Simulation summary

tetragonal Ga3Rh2Ru in P4/mmm, No. 123 | r²SCAN | unit cell dimension a: 3.006 Å | c lattice constant: 8.957 Å
tetragonal Sn9La2Mg in P4/mmm, No. 123, As on the Sn site (site 3 of 4), 1 in 18 | r²SCAN | unit cell dimension a: 4.719 Å | c lattice constant: 14.36 Å | average nearest-neighbor distance at the 12-coordinate dopant site: 3.381 Å | relative change in mean atomic volume: -1.129 %
rhombohedral lanthanum gallium oxide, Be on the Ga site, 1 in 6 | r²SCAN | unit cell dimension a: 5.503 Å | c lattice constant: 13.39 Å | average nearest-neighbor distance at the 6-coordinate dopant site: 1.962 Å | relative change in mean atomic volume: -1.446 %
tetragonal NpSbTe in P4/nmm, No. 129 | GGA-PBEsol | unit cell dimension a: 4.250 Å | c lattice constant: 8.797 Å
cubic NiV3 in Pm-3n, No. 223, Sb on the Ni site, 12.5% Sb | r²SCAN | unit cell dimension a: 4.675 Å | average nearest-neighbor distance at the 12-coordinate dopant site: 2.683 Å | relative change in mean atomic volume: 2.551 %
tetragonal TaHfSe in P4/nmm, No. 129, Mo on the Ta site, 1 in 8 | r2SCAN+D3(BJ) | unit cell dimension a: 3.467 Å | c lattice constant: 9.834 Å | average nearest-neighbor distance at the 14-coordinate dopant site: 3.077 Å | relative change in mean atomic volume: -0.139 %
monoclinic Zr3Ba2O8 in C2/m, No. 12 | r²SCAN | unit cell dimension a: 12.54 Å | length of lattice vector b: 6.629 Å | c lattice constant: 5.563 Å
Sc6IrO12 in R-3 | r²SCAN | unit cell dimension a: 9.236 Å | c lattice constant: 8.725 Å
hexagonal Rh6BSn4 in P63/mmc, No. 194 | r²SCAN | unit cell dimension a: 5.614 Å | c lattice constant: 13.75 Å; vs observed: a = 5.6, c = 13.675 Å (diffraction)
trigonal CrMoC2 in P-3m1, No. 164, Ni on the Cr site (site 1 of 2), 1 in 8 | r²SCAN | unit cell dimension a: 5.684 Å | c lattice constant: 5.432 Å | average nearest-neighbor distance at the 6-coordinate dopant site: 2.144 Å | relative change in mean atomic volume: 0.202 %
tetragonal SnCu2MgTe4 in P-42m, No. 111, Cd on the Cu site, 6.25% Cd | r²SCAN | unit cell dimension a: 6.244 Å | c lattice constant: 6.232 Å | average nearest-neighbor distance at the 4-coordinate dopant site: 2.826 Å | relative change in mean atomic volume: 1.345 %
orthorhombic MgGeN2 in Pna21, Bi substituting for Mg, 12.5% Bi | r²SCAN | unit cell dimension a: 5.540 Å | length of lattice vector b: 6.711 Å | c lattice constant: 5.259 Å | average nearest-neighbor distance at the 4-coordinate dopant site: 2.461 Å | relative change in mean atomic volume: 4.124 %